DFT results

- cubic KTaO3, on the r2SCAN+D4 structure: DFT (r2SCAN) (remark: of the electrons alone, at long wavelengths) real part of the refractive index 2.21, birefringence δ 0.000; vs measured: refractive index = 2.24 (cubic perovskite, single crystal, paraelectric phase)
- xenotime YPO4 (I41/amd): DFT-PBEsol volume per atom 11.9 Å^3/atom; vs measured: volume = 11.87 Å³/atom (diffraction)
- alpha-NbO2 (I41/a): RPBE longitudinal wave velocity vl 7.18 km s⁻¹, shear sound velocity 3.69 km s⁻¹, TD 533 K; vs measured: longitudinal speed of sound = 7.877 km/s (tetragonal, 298 K, Hill average from single-crystal constants, ultrasonic pulse), transverse speed of sound = 4.069 km/s (tetragonal, 298 K, Hill average from single-crystal constants, ultrasonic pulse), Debye temperature = 591 K (single crystal, 295 K, from elastic constants, ultrasonic pulse transit times)
- Cs2W3O9(TeO3) (P63): vdW-DF-cx computed Eg^dir 2.80 eV
- vacancy-ordered double perovskite Rb2TeBr6 (Fm-3m): r2SCANh formation energy -1.20 eV/atom
- Li(H2SeO3)(HSeO3) (Pc): AM05 lattice constant a 5.522 angstrom, lattice parameter b 8.180 angstrom, length of lattice vector c 7.059 angstrom, unit cell parameter beta 122.53 degrees
- Ce3Al (P63/mmc): DFT (r2SCAN) longitudinal wave velocity vl 3.10 km s⁻¹, shear sound velocity 1.80 km s⁻¹, TD 197 K
- ZrSi2 (Cmcm): revPBE+D3 elastic stiffness constant C33 314 GPa, elastic stiffness constant C44 128 GPa, elastic stiffness constant C66 130 GPa
- beta-pyrochlore CsOs2O6: r2SCAN+D3 lattice constant a 10.134 angstrom; vs measured: a = 10.149 Å (β-pyrochlore)
- LuNiSi3 (Cmmm): DFT-PBEsol volume per atom 15.4 Å^3/atom
- chalcopyrite CuGaSe2: SCAN volume per atom 21.7 Å^3/atom; vs measured: volume = 21.76 Å³/atom (293 K, diffraction)
- Ni2ZrAl (Fm-3m): hybrid DFT (HSE06) lattice constant a 6.083 angstrom; vs measured: a = 6.123 Å (Cu2MnAl type)
- zinc-blende HgSe (F-43m): DFT-PBE formation energy -0.21 eV/atom; vs measured: formation enthalpy = -58 kJ/mol (α, 298 K, average of high-temperature measurements, third law vapour pressure)
- Rb2CuCl4 (Cmce): MS2 volume per atom 28.6 Å^3/atom; vs measured: volume = 28.70 Å³/atom (diffraction)
- Tl3TaS4 (I-43m): DFT (r2SCAN) volume per atom 29.1 Å^3/atom; vs measured: volume = 28.20 Å³/atom (diffraction)
- sylvanite AgAuTe4: vdW-DF3-opt2 compression modulus 38 GPa; vs measured: bulk modulus = 41.1 GPa (low-pressure monoclinic P2/c, single crystal, 300 K, high-pressure XRD)
- δ-Er2S3 (P21/m): DFT-PBE volume per atom 23.4 Å^3/atom; vs measured: volume = 22.95 Å³/atom (diffraction)
- Ba4Ru3O10 (Cmce): AM05 (remark: in its own antiferromagnetic order) total magnetic moment per atom 0.00 μ_B/atom
- cubic TiBr4: MS2 formation energy -1.23 eV/atom; vs measured: formation enthalpy = -619 kJ/mol (cubic)
- CsTmZnTe3 (Cmcm), on the r2SCAN+rVV10 structure: G0W0@r2SCAN (remark: 4f levels left out) computed energy gap 2.74 eV
- TbInO3 (P63cm): r2SCAN+D4 volume per atom 14.0 Å^3/atom; vs measured: volume = 14.14 Å³/atom (273 K, diffraction)
- chalcopyrite AgFeSe2: B3LYP formation energy -0.45 eV/atom
- rock-salt NaH: PBE0 lattice constant a 4.805 angstrom; vs measured: a = 4.89 Å (rock salt)
- 2H-MoSe2 (P63/mmc): r2SCAN+rVV10 lattice constant a 3.305 angstrom, length of lattice vector c 13.092 angstrom; vs measured: a = 3.288, c = 12.92 Å (2H)